Simulation summary

crystal & symmetry & case & method & remark & result & measured \\
\hline
Sn2Cd3SSe4 & Imm2 & on the lattice of Zn2Cd3SSe4 & PBEsol & - & mean distance to the nearest neighbour 2.571 Å; mean distance from the Sn site to its 4 nearest neighbours 2.728 Å & - \\
α-YC2 & - & uniaxial strain ∥ [110]: +1% & CHGNet 0.3.0 (machine-learned potential) & - & volume 14.2 Å³/atom & unstrained YC2 (I4/mmm): volume 13.95 Å³/atom (diffraction) \\
BaO & F-43m, No. 216 & - & PBEsol & - & energy of formation -2.53 eV/atom & BaO (cubic, Fm-3m): formation enthalpy -548.1 kJ/mol (298 K) \\
GaAl2SbAs2 & Imm2 & - & LDA & - & bulk modulus 69 GPa & - \\
W2CoCu & Pmm2, No. 25 & in the W2CoPt lattice & LDA & - & theoretical band gap 0.00 eV & - \\
TiTa2Sb & P42/mmc, No. 131 & - & r²SCAN & - & density 12.20 g/cm³; mean distance to the nearest neighbour 2.695 Å; lattice constant a 5.282 Å; lattice constant c 5.186 Å; mean distance from the Ta site to its 14 nearest neighbours 3.049 Å & - \\
AuRhS2 & R-3m & - & r2SCAN-L & - & theoretical smallest direct gap 1.200 eV & - \\
ordered Cd0.2Mg0.4Zn0.4S0.4Te0.6 & Cm, No. 8 & - & SOGGA & - & mean electron mass 0.14 m_e & - \\
SbAlSe3 & R3m & - & r2SCAN+D3(BJ) & - & volume 24.0 Å³/atom & - \\
InAl2BSb4 & R3m, No. 160 & - & BLYP & doubtful: it includes the strain energy of another functional's geometry & energy of formation 0.03 eV/atom & - \\
MoPd3 & I4/mmm, No. 139 & - & LDA & - & density of states within about 0.2 eV of the Fermi level 0.764 states/eV per atom; mean Fermi velocity 3.768 10⁵ m/s & - \\
NbTi2RuN4 & P3m1, No. 156 & in the NbMo2RuN4 lattice & HSE06 & - & density of states within about 0.2 eV of the Fermi level 0.290 states/eV per atom & - \\
WGa2 & R-3m & - & r2SCAN+SOC & - & energy of formation 0.57 eV/atom & - \\
LiMgTlF4 & I4mm, No. 107 & - & r²SCAN & without LO-TO splitting & top optical phonon 544 cm-1 & - \\
ScTi2TaO8 & I-4m2, No. 119 & - & DD-r2SCANH & - & theoretical smallest direct gap 4.932 eV & - \\
PtAu2Cu4 & I4/mmm, No. 139 & - & r2SCAN+SOC & - & volume 15.1 Å³/atom & - \\